Computed values

monoclinic ordered CdS$_{0.75}$Se$_{0.25}$ [Cm, #8]; GGA-PBE; volume per atom 27.0 Å^3/atom
AgAuBr2 [P3m1], at 1.5 GPa; PET-MAD-S 1.6+D3(BJ) (machine-learned potential); volume per atom 25.3 Å^3/atom
Mn6Hg2CN [P4/mmm]; PET-OMat-S (machine-learned potential); volume per atom 13.0 Å^3/atom
orthorhombic NiGe [Pnma, #62], -2% biaxial strain in the (001) plane; MACE-MPA-0 (machine-learned potential); volume per atom 13.5 Å^3/atom [experiment: unstrained NiGe (Pnma): volume = 13.40 Å³/atom (diffraction)]
tetragonal Nb1 S5 Ta1 [I4mm, #107]; GGA-PBE; volume per atom 34.5 Å^3/atom
monoclinic N3 Ti2 Zr1 [P2/m, #10], -1.2% uniaxial strain along [010]; PET-OMAD-S (machine-learned potential); volume per atom 10.1 Å^3/atom
tetragonal Mo1 Ru2 Ti1 [P4/mmm, #123]; AM05; volume per atom 14.2 Å^3/atom
monoclinic Co1 O6 Rh1 Sr3 [C2/c, #15]; PBE+U; volume per atom 13.8 Å^3/atom